Formula	Space group	Case	experimental value	Theory	Remark	Result
Ga5Al2As3Sb4	R3m	-	-	PET-OMAD-S (machine-learned potential)	-	frequency of the lowest Γ-point optical mode (negative values denote imaginary frequencies) 28.35 1/cm
Fe7Mn3	P3m1	-	-	r²SCAN	-	cell parameter a 2.444 Å; c 19.39 Å; density 9.202 g cm⁻³; mean nearest-neighbor separation 2.388 Å
CoSn2	I4/mcm	+1.6% biaxial strain in the (100) plane	unstrained CoSn2 (I4/mcm): volume = 18.42 Å³/atom (diffraction)	r²SCAN	-	V/N 18.5 A^3/atom
In6GaP2Sb5	R3m	at 3 GPa	-	PBEsol	-	V/N 29.4 A^3/atom
LiVRhTl	F-43m	on the lattice of LiTaRhTl	-	PBEsol	-	mean nearest-neighbor separation 2.735 Å; average V-site bond length (8 nearest neighbors) 2.735 Å
Ta3VIr2	Fmm2	-	-	r²SCAN	-	enthalpy of formation -0.37 eV per atom
AgSbSe	Pnma	+1.6% uniaxial strain along [001]	-	PBEsol	-	V/N 28.5 A^3/atom
Fe2WCSn	P4/mmm	-2% biaxial strain in the (001) plane	-	HISS	-	net magnetic moment μ 0.82 μ_B/atom
Ti6Co5Ir	Immm	+2% uniaxial strain along [010]	-	HSE06	-	DOS within ~0.4 eV of EF 0.387 states/eV per atom; spin polarization around the Fermi energy 57.69 %; maximum site-projected spin moment 1.822 Bohr magnetons; strain energy per atom 3.924 meV per atom; uniaxial tensile stress (negative in compression) 4.469 GPa
Hg3PI3	Pm	on the lattice of Hg3AsI3	-	PET-OMAD-S (machine-learned potential)	-	bulk modulus B0 14 GPa
Na3NbO8	I-42m	-	-	PBEsol	doubtful	hole effective mass mh* harmonically averaged over directions 5.028 m0
Cd4ZnGaN2	P-6m2	-	-	MS0	doubtful: it includes the strain energy of another functional's geometry	enthalpy of formation 0.57 eV per atom
Ti2TaNi	P4/mmm	-	-	PBEsol	-	DOS within ~0.2 eV of EF 0.904 states/eV per atom; avg. Fermi velocity vF 2.765 10⁵ m/s
HfFe4Cu	F-43m	-	-	LDA	-	enthalpy of formation -0.18 eV per atom
HfSSe	P2	-	-	r²SCAN+D3(BJ)	-	modulus of rigidity (Hill average) 10.18 GPa; aggregate Young's modulus Y (VRH) 26.27 GPa; Voigt-Reuss-Hill Poisson ratio ν_VRH 0.291
CaMgGa4	P6/mmm	-	-	LDA	doubtful: it includes the strain energy of another functional's geometry	enthalpy of formation -0.35 eV per atom